Computed values

* MgZnO2 (P3m1): DFT (PBE) lattice constant a 3.298 Å, lattice constant c 10.44 Å, density 4.112 g/cm³, mean distance to the nearest neighbour 1.996 Å, shortest distance between two atoms 1.983 Å
* w-boron nitride (P6₃mc), substitutional Zn on the B site, site fraction 1/24: DFT (PBEsol) lattice constant a 2.571 Å, lattice constant c 4.250 Å, mean distance from the doped site to its 4 nearest neighbours 1.833 Å, change in volume per atom 3.327 %
* TiSnS2Se2 (C2/m): PBE+D3(BJ) lattice constant a 13.07 Å, lattice constant b 3.581 Å, lattice constant c 6.442 Å, density 4.870 g/cm³, mean distance to the nearest neighbour 2.529 Å, β of the conventional cell 118.5 °
* FeB-type TiSi (Pnma): DFT (PBEsol) lattice constant a 6.455 Å, lattice constant b 3.621 Å, lattice constant c 4.964 Å, density 4.348 g/cm³, mean distance to the nearest neighbour 2.468 Å, shortest distance between two atoms 2.391 Å; vs measured: a = 6.55, b = 3.64, c = 4.99 Å (published cell of synthetic TiSi, on the paper's own axes), density = 4.24 g/cm³ (yeite, FeB type, single crystal, calculated from EBSD cell and empirical formula)
* In6PSb5 (No. 6), substitutional tin on the antimony site (SnSb) (site 4 of 5), 1 of 10 replaced: DFT (PBEsol) lattice constant a 7.905 Å, lattice constant b 4.488 Å, lattice constant c 11.15 Å, mean distance from the doped site to its 4 nearest neighbours 2.796 Å, change in volume per atom -0.073 %
* InGaPAs (P3m1), Sn substituting for As (next to 3 Ga and 1 In), 25% Sn: DFT (PBEsol) lattice constant a 4.072 Å, lattice constant c 13.75 Å, mean distance from the doped site to its 4 nearest neighbours 2.696 Å, change in volume per atom 2.641 %
* Cs2SnBrI5 (No. 107), substitutional niobium on the tin site (NbSn), 1 of 4 replaced: DFT (r2SCAN) lattice constant a 8.330 Å, lattice constant c 11.54 Å, mean distance from the doped site to its 6 nearest neighbours 2.779 Å, change in volume per atom -0.838 %
* MoSSe (P63mc): PBE+D3(BJ) lattice constant a 3.212 Å, lattice constant c 12.38 Å
* RuNiSi4 (No. 123), substitutional palladium on the ruthenium site (PdRu), 1 of 4 replaced: DFT (PBE) lattice constant a 3.901 Å, lattice constant c 5.675 Å, mean distance from the doped site to its 8 nearest neighbours 2.504 Å, change in volume per atom 1.002 %
* Sr2TiSnO6 (No. 87), substitutional gallium on the tin site (GaSn), 1 of 4 replaced: DFT (PBE) lattice constant a 5.645 Å, lattice constant c 8.059 Å, mean distance from the doped site to its 6 nearest neighbours 2.030 Å, change in volume per atom -1.073 %
* BST 50/50 (BaSrTi2O6) (No. 107), substitutional nitrogen on the oxygen site (NO) (6-fold site), 1 of 24 replaced: DFT (PBEsol) lattice constant a 5.563 Å, lattice constant c 7.955 Å, mean distance from the doped site to its nearest neighbour 1.940 Å, change in volume per atom 0.220 %
* In2Ga2SSe3 (No. 156), substitutional mercury on the gallium site (HgGa) (next to 1 Ga and 3 Se), 1 of 8 replaced: PBE+D3(BJ) lattice constant a 3.884 Å, lattice constant c 16.13 Å, mean distance from the doped site to its 4 nearest neighbours 2.635 Å, change in volume per atom 0.214 %